According to r2SCAN+rVV10, ZrFe5 (F-43m) has a cell volume per atom of 13.4 Å³ per atom. According to LAK, delta-TiN has a cell volume per atom of 9.8 Å³ per atom. When it is measured, the volume is 9.51 Å³/atom (diffraction). According to PET-OMat-S (machine-learned potential), BaSr$_{3}$Hg$_{4}$In$_{4}$ (Pm) has a cell volume per atom of 30.7 Å³ per atom. According to rev-vdW-DF2, ZrSe$_{2}$ (R$\bar{3}$m) has a cell volume per atom of 26.1 Å³ per atom. According to PET-OMat-S (machine-learned potential), MnFe$_{2}$Co$_{3}$ (P4/mmm) has a cell volume per atom of 11.7 Å³ per atom. According to PET-MAD-S 1.6 (machine-learned potential), K$_{2}$SnF$_{6}$ (P$\bar{3}$1m) has a cell volume per atom of 17.7 Å³ per atom. According to MACE-MPA-0 (machine-learned potential), alpha-V2O5 (Pmmn) (+4.5% uniaxial strain along [010]) (remark: doubtful: it relaxed to a cell whose proportions differ from the given one's by over 8%) has a cell volume per atom of 14.2 Å³ per atom. When unstrained V2O5 (Pmmn) is measured, the volume is 12.91 Å³/atom (diffraction). According to PET-OMat-S (machine-learned potential), Be$_{2}$Ge$_{2}$P$_{3}$Bi (C2) has a cell volume per atom of 20.1 Å³ per atom. According to N12, WMo$_{6}$ (R$\bar{3}$m) has a cell volume per atom of 15.5 Å³ per atom. At the rVV10 level, ScGeSbTe$_{4}$ (R3m) shows a cell volume per atom of 31.4 Å³ per atom. According to DFT (PBEsol), TiIrRuAl$_{6}$ (P4mm) has a cell volume per atom of 17.6 Å³ per atom. According to DFT (PBEsol), CsAg$_{2}$Cl$_{3}$ (Immm) has a cell volume per atom of 27.0 Å³ per atom. According to HSE06 hybrid DFT, Sr$_{4}$PN$_{3}$ (Cm) has a cell volume per atom of 25.4 Å³ per atom. According to r2SCAN meta-GGA, Mg$_{2}$Hg$_{2}$S$_{3}$Te (Cmmm) has a cell volume per atom of 21.7 Å³ per atom. According to DFT (PBEsol), HfNbPd (P4/nmm) has a cell volume per atom of 17.6 Å³ per atom. At the rVV10 level, Hf$_{2}$VS$_{2}$Se$_{4}$ (P3m1) shows a cell volume per atom of 23.2 Å³ per atom. According to LAK, Hf$_{2}$AgCu (P4mm) has a cell volume per atom of 19.0 Å³ per atom. At the HSE12s+SOC level, Na$_{2}$Ag$_{2}$TiS$_{4}$ (C222) shows a cell volume per atom of 24.8 Å³ per atom. According to PET-OMAD-S (machine-learned potential), Ag3TaSe2Te2 (Cmm2) has a cell volume per atom of 30.0 Å³ per atom. According to HSE06 hybrid DFT, K$_{2}$CdBr$_{3}$Cl (Cm) has a cell volume per atom of 32.4 Å³ per atom. At the MACE-MPA-0 (machine-learned potential) level, MgCdHg$_{2}$S$_{4}$ (Cm) shows a cell volume per atom of 25.9 Å³ per atom. At the MACE-MPA-0 (machine-learned potential) level, Ga$_{5}$AlN$_{6}$ (Cmmm) (-1% (001) biaxial strain) shows a cell volume per atom of 9.4 Å³ per atom. At the r2SCAN meta-GGA level, MgCu$_{2}$SiS$_{4}$ (Pmn2$_{1}$) shows a cell volume per atom of 18.6 Å³ per atom. In experiments on it, the volume is 18.83 Å³/atom (293 K, diffraction). According to HSE12, Ca$_{3}$YLu$_{2}$Ir$_{6}$ (Cmmm) has a cell volume per atom of 19.2 Å³ per atom.